DFT results

Mg$_{3}$CdHg$_{4}$O$_{8}$ in Pm, #6 | HSE06@PBE | calculated smallest direct gap: 0.785 eV
ordered AlSe$_{0.5}$S$_{0.5}$ in P$\bar{6}$m2, #187, biaxially strained by -0.75% in the (0001) plane | GW (G₀W₀@PBE) | calculated smallest direct gap: 3.274 eV
Pb$_{5}$HgSTe$_{5}$ in Cm, #8 | GLLB-SC | calculated smallest direct gap: 1.401 eV
ordered AlP$_{0.875}$As$_{0.125}$ in Cm, #8, biaxially strained by -1% in the (010) plane | GLLB-SC | calculated smallest direct gap: 1.223 eV
Ag4HfS4 in I-42m | HSE06 | calculated smallest direct gap: 2.735 eV
Al$_{4}$PAs$_{2}$Sb in Pmm2, #25, uniaxial strain ∥ [100]: +2.4%, transverse dimensions constant | PBEsol | calculated smallest direct gap: 0.803 eV
InGaSe2 in P3m1, +0.75% biaxial strain in the (0001) plane | HSE06@PBE | calculated smallest direct gap: 1.016 eV
wurtzite CdSe in P63mc, +2.4% biaxial strain in the (0001) plane | PBE | calculated smallest direct gap: 0.430 eV; vs experimental value: unstrained CdSe (wurtzite, P63mc): band gap = 1.73 eV
molybdenum ditelluride, atomically thin sheet, uniaxially strained by +1.2% along a shortest lattice vector | LDA | calculated smallest direct gap: 1.172 eV
ScPb$_{2}$BiO$_{6}$ in Amm2, #38, lattice parameters set to ScPb$_{2}$NbO$_{6}$ values | r2SCAN | calculated smallest direct gap: 0.316 eV
In$_{4}$GaP$_{2}$As$_{3}$ in R3m, #160, biaxially strained by +0.5% in the (11$\bar{2}$0) plane | r2SCAN (remark: doubtful: the gap is so narrow that the bands may be crossed or inverted) | calculated smallest direct gap: 0.065 eV
Li2As3 in C2/m | LAK | calculated smallest direct gap: 0.987 eV
sphalerite (zinc sulfide), +1% biaxial strain parallel to (111), zero out-of-plane strain | HSE06@PBE | calculated smallest direct gap: 3.271 eV; vs experimental value: unstrained ZnS (cubic, F-43m): band gap = 3.8 eV (single crystal)
silica in P6$_{2}$22, #180, biaxially strained by -0.5% in the (0001) plane | mBJ | calculated smallest direct gap: 8.546 eV; vs experimental value: unstrained SiO2 (P42/mnm): optical gap = 8.75 eV (single crystal, 290 K, optical absorption threshold)
BaCaMg$_{4}$As$_{4}$ in P2/m, #10, biaxially strained by -0.8% in the (001) plane | HSE06@PBE | calculated smallest direct gap: 1.831 eV
cubic rubidium lead bromide in Pm$\bar{3}$m, #221 | r2SCAN | calculated smallest direct gap: 2.045 eV
Ga4N3Cl3, sheet, -1% uniaxial strain along a shortest lattice vector | HSE06@PBE | calculated smallest direct gap: 3.915 eV
ZnScAlO$_{4}$ in Imma, #74 | HSE06 | calculated smallest direct gap: 5.174 eV
Sc$_{2}$Ge$_{2}$Se$_{5}$ in P$\bar{3}$m1, #164 | rev-vdW-DF2 | calculated smallest direct gap: 0.777 eV
LiBiO3 in R-3 | revPBE | calculated smallest direct gap: 1.432 eV; vs experimental value: LiBiO3 (Pccn): optical gap = 1.7 eV (diffuse reflectance)
Li$_{6}$S$_{2}$HI in C2, #5, +3% biaxial strain parallel to (001), zero out-of-plane strain | HSE06@PBE | calculated smallest direct gap: 4.669 eV
In$_{2}$GaAlS$_{6}$ in P$\bar{6}$m2, #187 | PBEsol | calculated smallest direct gap: 0.381 eV
PbBi2HfO6 in R32, at 6 GPa | GW (G₀W₀@PBE) | calculated smallest direct gap: 1.371 eV
rubidium fluoride in F$\bar{4}$3m, #216 | PBE+D3(BJ) | calculated smallest direct gap: 4.937 eV; vs experimental value: RbF (rock salt, Fm-3m): band gap = 10.3 eV (mostly low-temperature values)
rock-salt rubidium bromide, -2% strain applied along the [001] axis | GW (G₀W₀@PBE) | calculated smallest direct gap: 6.785 eV; vs experimental value: unstrained RbBr (Fm-3m): band gap = 7.7 eV (single crystal)
ScGe2SbTe5 in P3m1 | LDA (VWN) | calculated smallest direct gap: 0.445 eV
K4ZnP2 in R-3m, +1% biaxial strain in the (0001) plane, other dimensions held | PBEsol | calculated smallest direct gap: 1.022 eV
cesium auride in Pm$\bar{3}$m, #221, -0.75% strain applied along the [111] axis | optB88-vdW | calculated smallest direct gap: 1.612 eV
Sc3InN4 in C2/m, +2% biaxial strain in the (001) plane | SCAN | calculated smallest direct gap: 1.738 eV
gamma-silicon nitride, at 1.5 gigapascals | PBE | calculated smallest direct gap: 3.399 eV; vs experimental value: Si3N4 (c (cubic), Fd-3m) at ambient pressure: band gap = 4.8 eV
zinc-blende gallium arsenide in F$\bar{4}$3m, #216, +1.6% strain applied along the [110] axis | LDA | calculated smallest direct gap: 0.308 eV; vs experimental value: unstrained GaAs (F-43m): band gap = 1.43 eV (bulk)
AgAlSeS in I212121, -1% biaxial strain in the (001) plane | r2SCAN | calculated smallest direct gap: 2.122 eV